- orthorhombic TiZrGe2S8 in Immm, orthorhombic: LDA DOS near EF (about ±0.4 eV) 0.237 states/eV per atom
- monoclinic AlB2N3 in C2/m, monoclinic: SevenNet-l3i5 (machine-learned potential) (remark: doubtful: it includes the strain energy of another functional's geometry) enthalpy of formation -0.9 eV per atom
- rhombohedral Cu2ClI in R-3m, rhombohedral: GFN1-xTB (tight binding) mean atomic volume 21 Å³/atom
- trigonal LiAgClBr in P3m1, trigonal, biaxial ε∥ = +3%, (10-10) plane: PBE lowest optical phonon frequency at Γ (imaginary shown as negative) 40.89 cm-1
- Bi4Te3Se3, nanosheet: WC electron effective mass m* 0.09 m₀
- Ba2NbTiO6 in P4/mmm: MACE-MPA-0 (machine-learned potential) bulk modulus B0 158 GPa
- HfTaNb4N6 in Pm, -3.6% uniaxial strain along [010]: r2SCAN lattice parameter along the a axis 2.886 Å, unit cell dimension b 5.603 Å, cell length c 7.989 Å, volumetric mass density 10.65 g cm⁻³, average nearest-neighbor distance 2.191 Å, minimum first-shell coordination distance d_min of Nb 2.173 Å
- pyrite-type ruthenium diselenide: optB88-vdW mean atomic volume 18 Å³/atom; vs observed: volume 17.41 Å³/atom (diffraction)